DFT results

beta-SiC, -0.8% uniaxial deformation along [110] | DFT-PBEsol | atomic volume 10.3 A^3/atom; vs observed: unstrained SiC (F-43m): volume = 10.35 Å³/atom (diffraction)
ordered Sc0.5In0.5N (space group P3m1, no. 156) | DFT-PBEsol (remark: doubtful) | directionally averaged hole effective mass (harmonic mean) 0.581 m_e
NiRu (space group R-3m, no. 166) | DFT-r2SCAN | calculated bandgap energy 0.00 eV
Li2O (space group Fm-3m, no. 225), under biaxial strain of +2.4% in the (111) plane, other dimensions fixed | PBE+D3 | calculated lowest direct bandgap 5.261 eV
NaCl-type HfC, -0.5% equibiaxial strain in (110) | DFT-PBE | density of states N(E) averaged over approximately E_F ± 0.2 eV 0.142 states/eV per atom | direction-averaged ω_p 3.503 eV | orientationally averaged ρλ figure of merit 27.97 10⁻¹⁶ Ω m² | strain-induced change in total energy 1.090 meV/atom | mean biaxial stress (tension positive) -2.746 GPa
HfSiC2 (space group R3m, no. 160) | optB88-vdW (remark: without LO-TO splitting) | highest phonon wavenumber at q = 0 (without LO–TO splitting) 766 1/cm
layered LiRhO2 (space group R-3m, no. 166) | MACE-MPA-0 (machine-learned potential) | E_form -1.33 eV atom⁻¹
hexagonal GaN, -1% uniaxial deformation along [0001] | DFT-PBEsol | elastic stiffness coefficient c33 385.1 GPa | elastic stiffness coefficient c44 92.49 GPa | strain-induced change in total energy 1.471 meV/atom | Poisson's ratio (Hill) 0.269 | polycrystalline longitudinal elastic wave velocity v_l 7.408 km/s | aggregate shear-wave velocity V_S 4.166 km/s; vs observed: unstrained GaN (P63mc): C44 = 105 GPa (single crystal, 300 K), longitudinal speed of sound = 7.799 km/s (single crystal, average of measured single-crystal elastic constants), transverse speed of sound = 4.444 km/s (single crystal, average of measured single-crystal elastic constants); unstrained GaN (wurtzite, P63mc): C33 = 379 GPa, Poisson's ratio = 0.23
NiAg2Al (space group F-43m, no. 216) | DFT-r2SCAN (remark: without LO-TO splitting) | highest phonon wavenumber at q = 0 (without LO–TO splitting) 231 1/cm
calcite CaCO3, P = 5 GPa | DFT-PBEsol | lowest zone-center optical phonon frequency (negative if imaginary) 57.90 1/cm
ordered CuIn0.5Al0.5O2 (space group R-3m, no. 166) | DFT-PBEsol (remark: without LO-TO splitting) | highest phonon wavenumber at q = 0 (without LO–TO splitting) 748 1/cm
Pt2Ga3 (space group P-3m1, no. 164), same cell size and shape as Pt2Cu3 | WC | calculated bandgap energy 0.00 eV
2H-ZnS, -3% equibiaxial strain in (0001) | DFT-r2SCAN | directionally averaged hole effective mass (harmonic mean) 0.479 m_e | strain-induced change in total energy 18.92 meV/atom | mean biaxial stress (tension positive) -5.133 GPa; vs observed: unstrained ZnS (P63mc): hole mass = 1.4 m_e (along c, top)
antifluorite Mg2Si, -0.8% equibiaxial strain in (001) | r²SCAN+D3(BJ) | strain-induced change in total energy 1.308 meV/atom | mean biaxial stress (tension positive) -1.214 GPa
PtTe (space group P63/mmc), on the lattice of ZrTe | DFT-PBEsol | intraband plasma frequency ω_p (E ∥ ab) 5.604 eV | orientationally averaged ρλ figure of merit 9.787 10⁻¹⁶ Ω m² | basal-plane ρλ 11.59 10⁻¹⁶ Ω m² | bulk resistivity × MFP, c direction 7.463 10⁻¹⁶ Ω m²
zinc-blende ZnO, +2% strain along [001], no Poisson relaxation | GLLB-SC | calculated bandgap energy 2.13 eV; vs observed: unstrained ZnO (zinc blende, F-43m): band gap = 3.27 eV
Ti2RuAl5 (space group P4/mmm, no. 123) | MACE-MPA-0 (machine-learned potential) | E_form -0.38 eV atom⁻¹
HfTaNbN3 (space group I4mm, no. 107) | PBE+rVV10L (remark: doubtful: it includes the strain energy of another functional's geometry) | E_form -1.32 eV atom⁻¹
RbSe3Cl (space group R3m, no. 160) | DFT (LDA) | calculated lowest direct bandgap 0.994 eV
delta-Ni2Al3 (space group P-3m1) | DFT-PBEsol | bulk resistivity × MFP, c direction 18.43 10⁻¹⁶ Ω m²
Ga3As2Sb (space group I-4m2) | PET-OMAD-S (machine-learned potential) | E_form -0.23 eV atom⁻¹
zinc-blende BeSe | DFT (LDA) | calculated lowest direct bandgap 4.422 eV; vs observed: smallest direct gap = 5.5 eV (zincblende, direct gap at zone centre)
SrMg2Sb2 (space group C2/m) | PET-OMAD-S (machine-learned potential) | atomic volume 29.5 A^3/atom; vs observed: SrMg2Sb2 (P-3m1): volume = 29.96 Å³/atom (diffraction)
NaN3 (space group R-3m), +2% uniaxial strain along [11-20] | DFT-r2SCAN (remark: doubtful: the cells may differ in a second way, such as a distortion that only some of them made, so their differences needn't come from the stated change) | atomic volume 13.8 A^3/atom
ordered Sc0.5Al0.5N (space group R-3m, no. 166), +0.8% equibiaxial strain in (0001) | DFT-PBEsol | effective mass of electrons 0.35 m_e
B2NP (space group P3m1, no. 156), +2.4% uniaxial deformation along [1-100] | PBEsol on HSE06 bands + spin-orbit coupling | directionally averaged hole mobility at 300 K 418.7 cm² V⁻¹ s⁻¹ | hole mobility along the stress direction at 300 K 254.9 cm² V⁻¹ s⁻¹ | μ_p (⊥ stress, avg., 300 K) 500.6 cm² V⁻¹ s⁻¹
cubic Li3Sb, P = 4.5 GPa | DFT-PBE | atomic volume 15.8 A^3/atom; vs observed: Li3Sb (Fm-3m) at ambient pressure: volume = 17.64 Å³/atom (diffraction)
ScPbSe2 (space group P4/mmm, no. 123) | DFT-PBEsol | atomic volume 24.3 A^3/atom
Ga2AlP2As (space group I-4m2, no. 119) | PET-OMAD-S (machine-learned potential) | elastic stiffness coefficient c44 55.61 GPa | Poisson's ratio (Hill) 0.263 | empirical Vickers hardness estimate 6.351 GPa | polycrystalline longitudinal elastic wave velocity v_l 5.728 km/s | aggregate shear-wave velocity V_S 3.248 km/s | Θ_D (elastic) 389.4 K
W2RhAl5 (space group P4/mmm) | DFT-PBEsol | density of states N(E) averaged over approximately E_F ± 0.2 eV 0.638 states/eV per atom | shear modulus (VRH average) 76.03 GPa | modulus of elasticity (Hill average) 198.9 GPa | elastic stiffness coefficient c11 242.9 GPa | elastic stiffness coefficient c12 166.8 GPa | elastic stiffness coefficient c13 116.3 GPa
hcp Os | DFT-PBE (remark: without LO-TO splitting) | highest phonon wavenumber at q = 0 (without LO–TO splitting) 211 1/cm
NaCl-type CaTe | PET-MAD-S 1.6 (machine-learned potential) | atomic volume 32.6 A^3/atom; vs observed: volume = 31.93 Å³/atom (diffraction)